Simulation summary

According to r²SCAN, BaHg<sub>2</sub>(AsO<sub>4</sub>)<sub>2</sub> in P-1, no. 2 has a net moment of 0.00 μB/atom. According to r²SCAN, RbBa<sub>5</sub>Nb<sub>2</sub>Te<sub>10</sub> in I422, no. 97 (remark: the magnetic order is undecided) has a net moment of 0.06 μB/atom. At the r²SCAN level, Y2CrMnC4 in Pmn21 shows a net moment of 0.00 μB/atom. At the r²SCAN level, BaIn<sub>2</sub>RuO<sub>6</sub> in P6<sub>3</sub>/mmc, no. 194 (remark: the magnetic order is undecided) shows a net moment of 0.00 μB/atom. According to r²SCAN, LiGdHfO<sub>4</sub> in C2/m, no. 12 (remark: the magnetic order is undecided) has a net moment of 0.00 μB/atom. According to r²SCAN+rVV10, Sr<sub>2</sub>As in P2<sub>1</sub>/c, no. 14 has a net moment of 0.00 μB/atom. At the r²SCAN level, NiSn in P6<sub>3</sub>/mmc, no. 194 shows a net moment of 0.00 μB/atom. At the r²SCAN+rVV10 level, GdBi3O6 in P2/c shows a net moment of 0.00 μB/atom. At the r²SCAN level, PdSi<sub>3</sub> in Cmcm, no. 63 shows a net moment of 0.00 μB/atom. At the r²SCAN level, LaYMgO<sub>4</sub> in P-3m1, no. 164 shows a net moment of 0.00 μB/atom. According to r²SCAN, GaAlP<sub>2</sub> in P-4m2, no. 115 has a net moment of 0.00 μB/atom. According to r²SCAN, Co<sub>12</sub>Pd<sub>4</sub>N<sub>3</sub> in I4/mmm, no. 139 has a net moment of 1.20 μB/atom. At the optB86b-vdW level, Ca2Ti in P2/c (remark: the magnetic order is undecided) shows a net moment of 0.00 μB/atom. According to r²SCAN, Sc<sub>4</sub>MgSi<sub>2</sub> in C2/m, no. 12 (remark: the magnetic order is undecided) has a net moment of 0.05 μB/atom. According to r²SCAN, TeO<sub>2</sub> (tellurium(IV) oxide) in Pbcn, no. 60 has a net moment of 0.00 μB/atom. At the r²SCAN level, Mn<sub>2</sub>Ga<sub>5</sub> in P4/mbm, no. 127 (remark: the magnetic order is undecided) shows a net moment of 0.73 μB/atom. Experimentally, it has a saturation moment per atom of 0.3871 μB (magnetisation measurement). According to r²SCAN+U, BiWO<sub>4</sub> in C2/m, no. 12 has a net moment of 0.00 μB/atom. At the r²SCAN+rVV10 level, ScAlP in P4/nmm, no. 129 shows a net moment of 0.00 μB/atom. According to r²SCAN+rVV10, VSb<sub>2</sub>Se<sub>7</sub> in C2/m, no. 12 (remark: the magnetic order is undecided) has a net moment of 0.20 μB/atom. At the r²SCAN+U+rVV10 level, Mn<sub>2</sub>SnSiO<sub>6</sub> in Cmmm, no. 65 shows a net moment of 0.00 μB/atom. At the r²SCAN level, Cu<sub>2</sub>VO<sub>5</sub> in P-1, no. 2 shows a net moment of 0.25 μB/atom. According to HSEsol, Cs2SbCl6 in I41/amd has a net moment of 0.00 μB/atom. At the r²SCAN+U level, ZrV<sub>2</sub>O<sub>6</sub> in Pbca, no. 61 shows a net moment of 0.00 μB/atom. At the r²SCAN level, Sr<sub>5</sub>Sn<sub>2</sub>Ge in I4/mmm, no. 139 (remark: the magnetic order is undecided) shows a net moment of 0.05 μB/atom.